compound & symmetry & case & method & volume per atom [Å3/atom] & measured \\
\hline
Mo$_6$AlIr & P-4m2, No. 115 & 2:2 superlattice & r2SCAN & 15.3 & - \\
CsCl-type RbCl & - & - & LDA & 27.1 & RbCl (Fm-3m): volume 35.60 Å³/atom (diffraction) \\
TiSeS & P-3m1, No. 164 & 2:2 superlattice & r2SCAN+D3(BJ) & 20.3 & - \\
ordered Ba$_{0.5}$Sr$_{0.5}$PtAs & P-6m2, No. 187 & 4:4 superlattice & LDA & 23.8 & - \\
ZrTi$_2$VSi$_2$Ge$_2$ & Pmmm, No. 47 & 2:2 superlattice & PET-OMAD-S (machine-learned potential) & 15.2 & - \\
ordered Mo$_{0.5}$W$_{0.5}$SeTe & P-6m2, No. 187 & 1:1 superlattice & MACE-MPA-0+D3(BJ) (machine-learned potential) & 22.3 & - \\
ordered ZnTe$_{0.25}$Se$_{0.25}$S$_{0.5}$ & Pm, No. 6 & 2:2 superlattice & Stillinger-Weber (force field) & 22.9 & - \\
wurtzite ZnO & - & - & CHGNet 0.3.0 (machine-learned potential) & 12.4 & volume 11.80 Å³/atom (diffraction) \\
KAlF$_4$ & I-4m2, No. 119 & - & PET-MAD-S 1.6 (machine-learned potential) & 15.3 & KAlF4 (P4/mbm): volume 13.05 Å³/atom (diffraction) \\
CdHgSSe & P222 & 2 + 2 superlattice & PET-MAD-S 1.6 (machine-learned potential) & 27.5 & - \\
ordered Mg$_{0.5}$Hg$_{0.5}$O & P3m1, No. 156 & - & PBEsol & 14.3 & - \\
ordered CdSe$_{0.5}$Te$_{0.5}$ & P3m1, No. 156 & - & PBEsol & 30.9 & - \\
ordered Mg$_{0.5}$Zn$_{0.5}$S & P3m1, No. 156 & - & PBEsol & 20.9 & - \\
Al4As4GaInP2 & Pmm2, orthorhombic & 2 + 2 superlattice & PBE & 23.5 & - \\
Nb2Re & Fmmm & - & PBEsol & 16.4 & - \\
ordered Sr$_{0.5}$Ca$_{0.5}$H$_2$ & P4/mmm, No. 123 & 1:1 superlattice & PBE+D3(BJ) & 14.5 & - \\